At the DFT (LDA) level, cubic VO₂ (space group #225) shows a unit-cell edge length a of 4.654 angstrom, a ρ of 5.466 g cm⁻³ and a nearest-neighbor distance averaged over all atoms of 2.015 angstrom. In experiments on VO2 (P21/c), the density is 4.65 g/cm³.

At the DFT-PBEsol level, trigonal PdNi₆Cu₂Sn₃ (space group #164) (at 1.5 GPa) shows a unit-cell edge length a of 4.180 angstrom, a unit-cell parameter c of 10.29 angstrom, a ρ of 10.05 g cm⁻³, a nearest-neighbor distance averaged over all atoms of 2.516 angstrom, a shortest Ni nearest-neighbour distance of 2.492 angstrom and a largest Ni–ligand distance in the first coordination shell of 3.124 angstrom.

At the DFT-PBEsol level, rhombohedral InGaAl₂O₆ (space group #146) (under biaxial strain of -1.5% in the (0001) plane) shows a unit-cell edge length a of 4.933 angstrom, a unit-cell parameter c of 13.71 angstrom, a ρ of 5.769 g cm⁻³, a nearest-neighbor distance averaged over all atoms of 1.896 angstrom, a shortest O nearest-neighbour distance of 1.852 angstrom and a largest O–ligand distance in the first coordination shell of 2.123 angstrom.

At the DFT-PBE level, monoclinic Au₁₀SnBi (space group #5) (+0.8% axial strain in the [100] direction) shows a unit-cell edge length a of 10.26 angstrom, a unit-cell edge length b of 5.195 angstrom, a unit-cell parameter c of 9.192 angstrom, a ρ of 16.38 g cm⁻³, a nearest-neighbor distance averaged over all atoms of 2.914 angstrom and a shortest Sn nearest-neighbour distance of 2.942 angstrom.

At the DFT (r2SCAN) level, Ga2PSb (space group R3m) (-3% biaxial strain in the (0001) plane) shows a unit-cell edge length a of 3.974 angstrom, a unit-cell parameter c of 20.42 angstrom, a ρ of 5.210 g cm⁻³, a nearest-neighbor distance averaged over all atoms of 2.410 angstrom, a shortest Ga nearest-neighbour distance of 2.347 angstrom and a largest Ga–ligand distance in the first coordination shell of 2.645 angstrom.

According to DFT-PBE, trigonal ZrNb₂V₃N₆ (space group #156) (-1% axial strain in the [0001] direction) has a unit-cell edge length a of 2.930 angstrom, a unit-cell parameter c of 15.92 angstrom, a ρ of 7.212 g cm⁻³, a nearest-neighbor distance averaged over all atoms of 2.132 angstrom, a shortest N nearest-neighbour distance of 2.074 angstrom and a largest N–ligand distance in the first coordination shell of 2.468 angstrom.

At the r2SCAN+D3(BJ) level, Pt3TeSSe4 (space group Cm) (at 2 GPa) shows a unit-cell edge length a of 11.92 angstrom, a unit-cell edge length b of 3.748 angstrom, a unit-cell parameter c of 8.240 angstrom, a ρ of 9.611 g cm⁻³, a nearest-neighbor distance averaged over all atoms of 2.489 angstrom and a shortest Se nearest-neighbour distance of 2.506 angstrom.

At the DFT-PBE level, Ti2HfMoSi4 (space group Pmm2) shows a unit-cell edge length a of 3.590 angstrom, a unit-cell edge length b of 7.502 angstrom, a unit-cell parameter c of 4.625 angstrom, a ρ of 6.434 g cm⁻³, a nearest-neighbor distance averaged over all atoms of 2.592 angstrom and a shortest Si nearest-neighbour distance of 2.552 angstrom.

At the DFT-PBEsol level, orthorhombic ScBa₂Cu₃O₇ (space group #47) (at 4 GPa) shows a unit-cell edge length a of 3.696 angstrom, a unit-cell edge length b of 3.795 angstrom, a unit-cell parameter c of 11.23 angstrom, a ρ of 6.557 g cm⁻³, a nearest-neighbor distance averaged over all atoms of 2.028 angstrom and a shortest Cu nearest-neighbour distance of 1.852 angstrom.

At the DFT-PBEsol level, tetragonal AlBN₂ (space group #115) shows a unit-cell edge length a of 2.796 angstrom, a unit-cell parameter c of 4.126 angstrom, a ρ of 3.389 g cm⁻³, a nearest-neighbor distance averaged over all atoms of 1.693 angstrom, a shortest Al nearest-neighbour distance of 1.842 angstrom and a largest Al–ligand distance in the first coordination shell of 1.842 angstrom.

According to DFT-PBEsol, gupeiite (Fe₃Si) has a unit-cell edge length a of 5.531 angstrom, a ρ of 7.679 g cm⁻³ and a nearest-neighbor distance averaged over all atoms of 2.395 angstrom. Experimentally, it has a = 5.662 Å (diffraction) and a density of 7.181 g/cm³ (X-ray).

At the DFT (r2SCAN) level, tetragonal PbZn₂PSb (space group #99) (at 1 GPa) shows a unit-cell edge length a of 4.050 angstrom, a unit-cell parameter c of 7.596 angstrom, a ρ of 6.539 g cm⁻³, a nearest-neighbor distance averaged over all atoms of 2.687 angstrom, a shortest P nearest-neighbour distance of 2.562 angstrom and a largest P–ligand distance in the first coordination shell of 2.562 angstrom.

At the DFT-PBEsol level, tetragonal Sr₃ZrHf₂O₉ (space group #123) (under biaxial strain of +1.5% in the (001) plane) shows a unit-cell edge length a of 4.175 angstrom, a unit-cell parameter c of 12.27 angstrom, a ρ of 6.638 g cm⁻³, a nearest-neighbor distance averaged over all atoms of 2.236 angstrom, a shortest O nearest-neighbour distance of 2.040 angstrom and a largest O–ligand distance in the first coordination shell of 2.088 angstrom.

At the DFT-PBE level, tetragonal CsSnClI₂ (space group #123) (at 1 GPa) shows a unit-cell edge length a of 6.240 angstrom, a unit-cell parameter c of 5.478 angstrom, a ρ of 4.211 g cm⁻³, a nearest-neighbor distance averaged over all atoms of 3.174 angstrom, a shortest I nearest-neighbour distance of 3.120 angstrom and a largest I–ligand distance in the first coordination shell of 3.120 angstrom.

At the DFT (r2SCAN) level, tetragonal In₆GaP₅As₂ (space group #107) (under biaxial strain of +1.6% in the (001) plane) shows a unit-cell edge length a of 3.927 angstrom, a unit-cell parameter c of 38.59 angstrom, a ρ of 5.934 g cm⁻³, a nearest-neighbor distance averaged over all atoms of 2.661 angstrom, a shortest P nearest-neighbour distance of 2.475 angstrom and a largest P–ligand distance in the first coordination shell of 3.144 angstrom.

At the DFT-PBE level, tetragonal Pb₃Sn₂Se₂Te₃ (space group #107) (-1.5% axial strain in the [110] direction) shows a unit-cell edge length a of 4.473 angstrom, a unit-cell parameter c of 32.28 angstrom, a ρ of 7.199 g cm⁻³, a nearest-neighbor distance averaged over all atoms of 3.026 angstrom, a shortest Sn nearest-neighbour distance of 3.034 angstrom and a largest Sn–ligand distance in the first coordination shell of 3.401 angstrom.